1. Ni₂Cu₄Al₉ (P3̄m1), Cd_Cu (next to 8 Al and 3 Ni), 1 in 12: r2SCAN meta-GGA density of states within about 0.4 eV of the Fermi level 0.222 states/eV per atom
2. KNaLaNbO₅ (P4/nmm): HSE06 hybrid DFT theoretical smallest direct gap 5.147 eV
3. SrTl, (110) slab, about 8 Å thick: HSE06 hybrid DFT density of states within about 0.2 eV of the Fermi level 0.736 states/eV per atom
4. Nb₂Mo₂S₅Se₃ (P1), Te_Se (site 1 of 3), 1 in 6: r2SCAN+D3(BJ) lattice constant a 3.318 Å, lattice constant b 5.744 Å, lattice constant c 13.03 Å, mean distance from the doped site to its 3 nearest neighbours 2.734 Å, change in volume per atom 2.056 %
5. SnGe₂Si₃N₈ (Pm): HSE06 hybrid DFT theoretical widest gap near the Fermi level 4.023 eV, theoretical gap between filled and empty levels 4.023 eV
6. WTlOBr₄ (C2/m), V_Br⁰ (site 1 of 2), 28-atom cell: rVV10 density of states within about 0.4 eV of the Fermi level 0.613 states/eV per atom
7. Ta₃Al₂C (P4₁32), Si_C, 1 in 4: LAK substitution energy 2.67 eV
8. Na₄NpO₅ (I4/m): DFT (PBEsol) volume 13.0 Å³ per atom [expt.: volume = 13.10 Å³/atom (298 K, diffraction)]
9. nickel selenite (Pnma), V_Se⁰, 40-atom cell: HSE06 hybrid DFT (remark: not the ground state) theoretical widest gap near the Fermi level 1.579 eV, theoretical gap between filled and empty levels 1.579 eV, net spin moment of the cell 20 μB, largest spin moment on one atom 1.802 μB
10. Ge₃Si₂C (P3m1), Ge_C⁰, 54-atom cell: r2SCAN meta-GGA density of states within about 0.4 eV of the Fermi level 0.090 states/eV per atom
11. strontium hafnate (R3̄c), vanadium substitutional on Hf, 1 in 6: B3PW91 (remark: doubtful) theoretical widest gap near the Fermi level 2.686 eV [expt.: undoped SrHfO3 (cubic perovskite, Pm-3m): band gap = 6.1 eV]
12. FrScSe₂ (P6₃/mmc), Rb_Fr, 1 in 8: HSE06 hybrid DFT (remark: doubtful: it includes the strain energy of another functional's geometry) substitution energy -0.21 eV
13. ordered In₀.₆Ga₀.₄As (C2), (100) slab, 9.4 Å film: r2SCAN meta-GGA mean distance to the nearest neighbour 2.545 Å, distance between the film's outermost nuclei 8.436 Å, shortest distance between two atoms 2.483 Å
14. CdZn₄S₃Te₂ (Imm2), (010) slab, 6.1 Å film: MACE-MPA-0+D3(BJ) (machine-learned potential) surface energy 0.52 J/m²
15. KLaTi₂O₆ (Imm2), Ba_La, 1 in 4: HSE06 hybrid DFT (remark: doubtful: the k-mesh, or the interpolation on it, may be too coarse) net spin moment of the cell 1 μB, largest spin moment on one atom 0.062 μB
16. In2Ga4Te5Se, sheet: DFT (PBEsol) theoretical widest gap near the Fermi level 1.461 eV, theoretical gap between filled and empty levels 1.461 eV
17. Ir₂Co₅Ni₃ (Cm): DFT (PBEsol) density of states within about 0.4 eV of the Fermi level 1.235 states/eV per atom, spin polarisation near the Fermi level -28.70 %, largest spin moment on one atom 1.741 μB
18. MoIrSi (Pnma), As_Si, 1 in 8: HISS density of states within about 0.4 eV of the Fermi level 0.309 states/eV per atom
19. MnSn4Te5 (I4): PBEsol+SOC (remark: not the ground state) net magnetic moment 0.50 μB per atom
20. Pd₃AuTe₈ (C2/m), Te_Pd⁰ (site 1 of 2), 36-atom cell: r2SCAN meta-GGA density of states within about 0.4 eV of the Fermi level 0.480 states/eV per atom
21. ordered Hf₀.₅Zr₀.₅V₂ (F4̄3m), Vac_V⁰, 24-atom cell, from the pure elements: r2SCAN meta-GGA formation energy 1.96 eV
22. delafossite copper indium oxide, Zn_In, 1 in 7: DFT-LDA theoretical widest gap near the Fermi level 0.426 eV, theoretical gap between filled and empty levels 0.000 eV
23. Cs₂PoCl₂Br₄ (I4/mmm), (101) slab, 12.5 Å film: r2SCAN meta-GGA surface energy 0.07 J/m²
24. ordered CdSe₀.₅Te₀.₅ (Pmm2), V_Cd⁰ (site 3 of 6), 24-atom cell: HSE06 hybrid DFT (remark: doubtful: the cell, or its vacuum, may be too small for this result) theoretical widest gap near the Fermi level 1.586 eV, theoretical gap between filled and empty levels 1.586 eV
25. ordered Nb₂Te₂.₅S₀.₅ (Cm): DFT (PBEsol) theoretical band gap 0.00 eV
26. ReI3 (P21/m), Cl substituting for I (site 3 of 6), 1 in 18: DFT-LDA (remark: doubtful: it includes the strain energy of another functional's geometry) substitution energy -0.62 eV
27. Mn₂Pt₉Sn (P4/mmm), Ti_Mn, 1 in 4: DFT (PBEsol) substitution energy -2.49 eV
28. MgFePO5 (P1), neutral H interstitial, 32-atom cell, from the pure elements: optB88-vdW (remark: doubtful: it includes the strain energy of another functional's geometry) formation energy -0.41 eV
29. Rb2AgFeF6 (Fm-3m): vdW-DF-cx+U (remark: not the ground state) largest spin moment on one atom 4.380 μB
30. HgSn₃SbAs (P2₁/m): HISS theoretical band gap 0.00 eV
31. TiHf₂NbO₈ (Cmmm), (100) slab, 10.1 Å film: DFT (PBEsol) density of states within about 0.2 eV of the Fermi level 0.284 states/eV per atom, spin polarisation near the Fermi level 72.55 %, largest spin moment on one atom 0.467 μB
32. Hf₂S₂SeTe (Pm), Nb_Hf (next to 2 S, 2 Se and 2 Te), 1 in 8: rev-vdW-DF2 theoretical gap between filled and empty levels 0.000 eV